When rhombohedral SnMo3Nb3Ge (R3) is calculated with DFT-r2SCAN, the density of states N(E) averaged over approximately EF ± 0.4 eV is 0.433 states/eV per atom.

We ran DFT-r2SCAN on the (0 1 0) surface of monoclinic Zr6C5O (C2/m) (4.9 Å thin film) and found that its work function is 3.39 eV.

We ran DFT-r2SCAN on a V_Pd× center (site 3 of 4) in tetragonal Pd9Hf2La (P4/mmm) (24-atom supercell) and found that its mean radial shift ⟨Δr⟩ of the defect's first neighbours (negative if inward) is -0.036 Å and its displacement d_max of the most displaced host atom is 0.063 Å.

We ran DFT-HSE06 on the (0 0 1) surface of orthorhombic RhIr2 (Immm) (16.2 Å thin film) (remark: doubtful: it includes the strain energy of another functional's geometry) and found that its surface energy is 3.57 J/m^2.

We ran DFT (LDA) on the (0 1 0) surface of monoclinic WSb2S (C2/m) (6.4 Å thin film) and found that its work function is 4.29 eV.

We ran DFT-r2SCAN on Sc3Te (Cmcm) and found that its ΔEf is -0.70 eV/atom.

When Br substituting for F in RbH2OF (Pnma) (1 in 8) is calculated with SevenNet-0 (machine-learned potential), the substitution energy E_sub is 2.26 eV.

When the (1 0 0) surface of tetragonal Ag2MgGeO4 (I-4) (5.0 Å thin film) is calculated with HSE12s (remark: doubtful: it includes the strain energy of another functional's geometry), the surface energy is 0.89 J/m^2.

We ran PET-MAD-S 1.6 (machine-learned potential) on a Cl_Se center (site 2 of 2) in rhombohedral GaY8Se4S3 (R-3m) (1 of 8 replaced) and found that its substitution energy E_sub is 0.89 eV.

We ran DFT-r2SCAN on the (11-20) surface of trigonal ordered W0.5Mo0.5SiC2 (P3m1) (7.7 Å thin film) and found that its surface energy is 2.12 J/m^2.

When rhombohedral Fe5Mn3 (R-3m) is calculated with DFT-r2SCAN (remark: not the ground state; doubtful: it includes the strain energy of another functional's geometry), the ΔEf is 0.66 eV/atom.

When monoclinic SnMnSe4 (P2/m) is calculated with DFT-HSE06, the net spin moment is 0.50 Bohr magnetons per atom.

We ran WC on Ni2SiO4 (Fd-3m) and found that its largest local magnetic moment (spin contribution) is 1.591 μB. Measurements on Ni2SiO4 (Pnma) find an ordered moment of 2.08 μB (for Ni, the larger of two sites' moments, at 2 K, by neutron diffraction, on a powder).

When Pd substituting for Pt (next to 8 Pt and 4 Y) in YMnPt6 (P4/mmm) (1 in 24) is calculated with DFT-r2SCAN, the substitution energy E_sub is 0.17 eV.

We ran PBEsol+SOC on a C_B center in orthorhombic Li2B2S5 (Cmcm) (1 of 8 replaced) and found that its M_tot per cell is 1 μB, its largest local magnetic moment (spin contribution) is 0.284 μB and its largest single-atom μ_orb (magnitude) is 0.000 μB.

We ran DFT-PBEsol on a S_Se center (site 2 of 3) in monoclinic Ba2GeSe4 (P21/m) (1 of 16 replaced) and found that its substitution energy E_sub is -0.15 eV.

We ran DFT-PBEsol on an Ag_Rh center in tetragonal PtRh2Sc (P4/mmm) (6.25% Ag-doped) and found that its density of states N(E) averaged over approximately EF ± 0.4 eV is 0.869 states/eV per atom.

We ran HSE12s on the (11-20) surface of rhombohedral CdS (R3m) (8.2 Å thin film) and found that its CBM depth below vacuum is 3.90 eV. Experiment gives CdS (P63mc) an electron affinity of 4.66 eV (photoemission ionisation energy minus band gap).

We ran PBEsol+D3 on a P_S center in orthorhombic Al2BaS2Se2 (Cccm) (1 of 8 replaced) and found that its M_tot per cell is 1 μB and its largest local magnetic moment (spin contribution) is 0.627 μB.

We ran DFT-PBEsol on the (1 1 0) surface of orthorhombic Zr2Ni2Ge3 (Cmcm) (7.6 Å thin film) and found that its theoretical bandgap energy is 0.00 eV.

We ran DFT-r2SCAN on a S_O center (next to 2 H and 1 Se) in monoclinic CaH4SeO6 (C2/c) (1 of 12 replaced) and found that its theoretical largest Eg near the Fermi energy is 3.298 eV and its theoretical energy of the lowest unoccupied state relative to the highest occupied state is 3.298 eV.

When cubic Cr23C6 (Fm-3m) is calculated with revTPSS (remark: doubtful: it includes the strain energy of another functional's geometry), the ΔEf is -0.11 eV/atom. When Cr23C6 (Fm-3m) is measured, the formation enthalpy is -87.2 kcal/mol (298 K).

When orthorhombic AgAu (Imma) is calculated with DFT-PBEsol, the average volume per atom is 16.8 Å³ per atom.

When the (1 1 0) surface of cubic IrMnTiGe (F-43m) (6.3 Å thin film) is calculated with DFT-HSE06 (remark: doubtful), the work function is 4.62 eV.